The (010) surface of AlGa3As2Sb2 in Cm (8.4 Å thick) was studied in HSE06, where its ionization energy equals 5.22 eV.
The point defect V_O^× in BiLi6KO6 in R-3m (simulation box of 28 atoms) was studied in PBEsol, where its computed energy of the lowest unoccupied state relative to the highest occupied state equals 0.858 eV.
Within LDA, CrGaSe3 in P21/m is found to have a total magnetic moment per atom of 0.60 μ_B/atom.
The (110) surface of AlAgO2 in I-42d (10.5 Å thick) was studied in LDA, where its ionization energy equals 6.20 eV.
Within r2SCAN+D3(BJ), α-CuP2O4H4 is found to have a computed max. energy gap near EF of 3.214 eV and a computed energy of the lowest unoccupied state relative to the highest occupied state of 1.867 eV.
Within HSE06, the (100) surface of BaMg2As2 in I4/mmm (17.2 Å film) is found to have an ionization energy of 4.15 eV.
Zn2Cd3Te5 in Cm was studied in HISS, where its electron effective mass equals 0.11 m_e.
Within rev-vdW-DF2, Ca substituting for Y in YScB4 in P6/mmm (1 in 9) (remark: doubtful: it includes the strain energy of another functional's geometry) is found to have a substitution energy of 1.34 eV.
The point defect V_O^× (4-fold site) in TiZrSr2O6 in C2/m (30-atom supercell, referenced to the pure elements) was studied in r2SCAN+rVV10 (remark: doubtful: it includes the strain energy of another functional's geometry), where its defect formation enthalpy ΔHf equals 6.75 eV.
Within rMS-RPBEl, the point defect Cd_Bi in BiNiLa in P6_3/mmc (1/12 substitution) (remark: doubtful: it includes the strain energy of another functional's geometry) is found to have a substitution energy of 1.75 eV.
Pd2P in Cmc2_1 was studied in PBEsol, where its density of electronic states g(E) within roughly 0.4 eV on either side of the Fermi level equals 0.339 states/eV per atom, its modulus of rigidity (Hill average) equals 37.56 GPa, its E_Hill equals 104.8 GPa, its Hill-averaged Poisson ratio equals 0.395, its polycrystalline P-wave velocity equals 4.771 km/s and its transverse wave speed cT in a polycrystalline solid equals 1.988 km/s.
As measured, bulk PbO (P4/nmm) has a smallest direct gap of 2.84 eV (300 K, optical absorption). A 2D slab of PbO in P6_3mc (4 layers thick) was studied in HISS, where its computed smallest valence-to-conduction band gap at the same k-point equals 3.055 eV and its orientationally averaged effective hole mass (harmonic average) equals 2.784 m_e.
Within PBEsol, Li substituting for Pt (next to 10 Pt and 2 V) in VPt8 in I4/mmm (1 in 24) is found to have a lattice parameter along the a axis of 8.236 angstrom, a lattice parameter c of 3.867 angstrom, a ⟨d⟩ from the doped site to its 12 NNs of 2.698 angstrom and a relative change in volume per atom of -0.977 %.
Mg substituting for Ag (4-fold site) in Sr2Ag3InBi4 in C222 (1 in 9) was studied in HSE06, where its density of electronic states g(E) within roughly 0.4 eV on either side of the Fermi level equals 0.233 states/eV per atom.
The (001) surface of Zr6NO2 in Pnnm (4.9 Å thick) was studied in PBEsol, where its work function φ equals 3.15 eV.
Within PBEsol, a (101) slab of Zr6C2N (approximately 10 Å in thickness, {301}-oriented in the parent tetragonal frame, germanium in place of the outermost carbon) is found to have an average distance from each atom to its closest neighbor of 2.302 angstrom, a vertical height h between the lowest and highest atoms of 9.999 angstrom and a shortest interatomic distance between a substituted site and the remainder of the film of 2.686 angstrom.
Within r²SCAN, the point defect Li_Pd (site 1 of 3) in ZnPd4Sr2P3 in C222 (1/12 substitution) is found to have a lattice parameter along the a axis of 6.027 angstrom, a b-axis lattice constant of 6.032 angstrom, a lattice parameter c of 10.04 angstrom, a ⟨d⟩ from the doped site to its 4 NNs of 2.575 angstrom and a relative change in volume per atom of 0.146 %.
Rb2CsI3Br6 in C2/m was studied in PBEsol, where its mean atomic volume equals 37.3 A^3/atom.
Within r2SCAN+rVV10, Lu substituting for Ca in scheelite-type CaMoO4 in I41/a (12.5% Lu) is found to have a net μ_spin per cell of 1 μ_B and a maximum spin magnetic moment on a single atom of 0.226 μ_B.
WZr2Si2 in P4/mbm was studied in r²SCAN, where its density of electronic states g(E) within roughly 0.2 eV on either side of the Fermi level equals 0.303 states/eV per atom.
The (010) surface of Pd5Mo in Cmmm (5.8 Å thick) was studied in HSE06, where its computed energy gap equals 0.00 eV.
The (101) surface of MoTi2Ge2 in P4/mbm (12.3 Å thick) was studied in r²SCAN, where its work function φ equals 4.00 eV.
Within PBEsol, the (101) surface of SnGa6 in P4/nbm (7.1 Å thick) is found to have a work function φ of 4.06 eV.
Within r²SCAN, the (100) surface of NiLaSrO4 in I4mm (5.7 Å thick) is found to have an average distance from each atom to its closest neighbor of 2.103 angstrom, a film thickness t from the outermost nuclear positions of 4.335 angstrom and a minimum interatomic distance of 1.858 angstrom.